{"compound": "LaYLu2O6", "space_group": "R32", "method": "DFT-PBE", "atomic volume [Å³/atom]": 14}
{"compound": "SnGe₄SeTe₄", "space_group": "R3m, #160", "system": "+1.2% biaxial strain in the (0001) plane", "method": "rev-vdW-DF2", "theoretical band gap Eg [eV]": 0.5}
{"compound": "Al2AsSb", "space_group": "R3m", "system": "+2% biaxial strain in the (11-20) plane", "method": "CHGNet 0.3.0 (machine-learned potential)", "atomic volume [Å³/atom]": 27}
{"compound": "LaPd2", "space_group": "P6/mmm", "system": "+2% biaxial strain in the (0001) plane", "method": "PET-OMat-S (machine-learned potential)", "E_strain [meV per atom]": 8.096, "mean biaxial stress (tension positive) [GPa]": 2.842}
{"compound": "Ga₃YN₄", "space_group": "Pm3̄m, #221", "method": "SevenNet-0 (machine-learned potential)", "atomic volume [Å³/atom]": 11}
{"compound": "Nb₄AsP₃", "space_group": "Cc, #9", "system": "Cc order with 50% unlike pairs", "method": "DFT-PBEsol", "remark": "doubtful: it includes the strain energy of another functional's geometry", "formation enthalpy [eV/atom]": -1.0}
{"compound": "GaAlCu₂O₄", "space_group": "P3̄m1, #164", "method": "DFT (r2SCAN)", "atomic volume [Å³/atom]": 11}
{"compound": "Pb₂SrBaO₆", "space_group": "P4/mmm, #123", "method": "MACE-MPA-0 (machine-learned potential)", "Hill shear modulus [GPa]": 52.44, "modulus of elasticity (Hill average) [GPa]": 135.0, "elastic modulus C11 [GPa]": 206.6, "elastic modulus C12 [GPa]": 55.86, "elastic modulus C13 [GPa]": 54.32, "elastic modulus C33 [GPa]": 209.2}
{"compound": "GaSc₅N₆", "space_group": "C2/m, #12", "system": "on the lattice of Sc5InN6", "method": "DFT-PBEsol", "theoretical smallest direct gap [eV]": 1.102}
{"compound": "RhPtCoRu", "space_group": "P4mm, #99", "method": "DFT-PBEsol", "density of states N(E) averaged over approximately EF ± 0.2 eV [states/eV per atom]": 1.201, "average Fermi velocity [10⁵ m/s]": 3.572, "spin polarization ratio near the Fermi energy [%]": -23.84, "maximum site-projected spin moment [Bohr magnetons]": 1.350}
{"compound": "Zn₅STe₄", "space_group": "I4/mmm, #139", "method": "PET-OMat-S (machine-learned potential)", "lowest zone-center optical phonon frequency (negative if imaginary) [cm^-1]": -132.8}
{"compound": "SnSi₅C₆", "space_group": "Cm, #8", "system": "+2.4% biaxial strain in the (001) plane, other dimensions held", "method": "PET-OMAD-S (machine-learned potential)", "E_strain [meV per atom]": 18.12, "mean biaxial stress (tension positive) [GPa]": 10.28}
{"compound": "TaTiSi₄", "space_group": "F222, #22", "system": "+2% biaxial strain in the (010) plane, other dimensions held", "method": "PET-OMat-S (machine-learned potential)", "E_strain [meV per atom]": 15.54, "mean biaxial stress (tension positive) [GPa]": 8.194}
{"compound": "Al₂In₂BAs₅", "space_group": "Cm, #8", "system": "-3% biaxial strain in the (001) plane, other dimensions held", "method": "DFT-PBEsol", "theoretical band gap Eg [eV]": 0.4}
{"compound": "In₂PSb", "space_group": "R3m, #160", "method": "DFT (r2SCAN)", "remark": "doubtful", "density of states N(E) averaged over approximately EF ± 0.2 eV [states/eV per atom]": 0.022}
{"compound": "AlIn₃O₆", "space_group": "Cm, #8", "method": "mBJ", "theoretical band gap Eg [eV]": 2.9}
{"compound": "Zn₅S₃SeTe", "space_group": "Imm2, #44", "system": "-1% biaxial strain in the (001) plane", "method": "LAK", "me* [m_e]": 0.18}
{"compound": "AlAuFeMn", "space_group": "F4̄3m, #216", "method": "hybrid DFT (HSE06)", "maximum site-projected spin moment [Bohr magnetons]": 3.814}
{"compound": "cubic perovskite KNiF3", "space_group": "Pm-3m", "method": "DFT-PBEsol", "remark": "not the ground state", "maximum site-projected spin moment [Bohr magnetons]": 1.725, "lab value": "ordered moment = 2.2 μB (cubic, for Ni, 4.2 K)"}
{"compound": "ZnNiSi₂O₆", "space_group": "C2/c, #15", "method": "PBE+U", "total magnetic moment per atom [μ_B/atom]": 0.2}
{"compound": "cubic potassium tetrahydroborate", "space_group": "F4̄3m, #216", "method": "SevenNet-l3i5 (machine-learned potential)", "atomic volume [Å³/atom]": 13, "lab value": "KBH4 (P42/nmc): volume = 12.01 Å³/atom (diffraction)"}
{"compound": "SnFeCo₂", "space_group": "Fm3̄m, #225", "system": "on the lattice of Os2FeSn", "method": "DFT-PBEsol", "nearest-neighbor distance averaged over all atoms [Å]": 2.678, "average distance from the Co site to its 8 nearest neighbors [Å]": 2.678}
{"compound": "ScInAl2N4", "space_group": "I-4", "method": "DFT-PBEsol", "bulk modulus K [GPa]": 168}
{"compound": "Ni₄CoFe₅", "space_group": "P2/m, #10", "system": "+0.5% biaxial strain in the (001) plane", "method": "DFT-PBEsol", "longest center-to-vertex distance in the Ni coordination polyhedron [Å]": 2.499, "strain perpendicular to the (001) plane [%]": -0.255}
{"compound": "PtCo₃Fe₂", "space_group": "Cmmm, #65", "system": "-2% biaxial strain in the (001) plane", "method": "PET-OMat-S (machine-learned potential)", "atomic volume [Å³/atom]": 12}
{"compound": "FeCoPd", "space_group": "Imm2", "method": "DFT-PBEsol", "crystal density [g/cm^3]": 9.957, "nearest-neighbor distance averaged over all atoms [Å]": 2.515}
{"compound": "GeSiO₄", "space_group": "P6₃, #173", "system": "P3 order with 100% unlike pairs", "method": "SevenNet-0 (machine-learned potential)", "relative energy E_rel (reference: P321 ordering) [meV per atom]": 8.614}
{"compound": "Co₂GdSi₂", "space_group": "I4/mmm, #139", "system": "+2.4% uniaxial strain along [001], other dimensions held", "method": "MACE-MPA-0 (machine-learned potential)", "E_strain [meV per atom]": 5.012, "σ_uniaxial (tensile > 0) [GPa]": 4.446}
{"compound": "CrCl₃ (chromium trichloride)", "space_group": "R3̄, #148", "system": "on the lattice of CrBr3", "method": "r2SCAN+rVV10", "total magnetic moment per atom [μ_B/atom]": 0.8, "lab value": "unstrained CrCl3 (rhombohedral low-temperature phase, R-3): saturation moment per atom = 0.75 μB (in a saturating field, 2 K, magnetization)"}
{"compound": "Hg₂CuAuSi₂", "space_group": "F222, #22", "system": "at 10 GPa", "method": "DFT-PBEsol", "density of states N(E) averaged over approximately EF ± 0.2 eV [states/eV per atom]": 0.338}
{"compound": "BiSbS₃", "system": "2D form", "method": "PBE+D3(BJ)", "theoretical smallest direct gap [eV]": 1.547}
{"compound": "SnSi3", "space_group": "P3m1", "method": "PET-OMat-S (machine-learned potential)", "formation enthalpy [eV/atom]": 0.2}